compound	space group	case	method	remark	highest optical phonon frequency at Γ [cm⁻¹]	measured
wurtzite zinc monoselenide	P63mc	+3% (0001) biaxial strain	DFT-PBE	without LO-TO splitting	201	unstrained ZnSe (zinc blende, F-43m): highest zone-centre phonon = 205 cm⁻¹ (powder, 300 K, Raman scattering)
InGa2Al3P6	P31m	-	MACE-MPA-0 (machine-learned potential)	without LO-TO splitting	400	-
PbSrRu2O6	P4mm	-	SevenNet-0 (machine-learned potential)	without LO-TO splitting	493	-
Ti3NbO8	P-4m2	-	MACE-MPA-0 (machine-learned potential)	without LO-TO splitting	589	-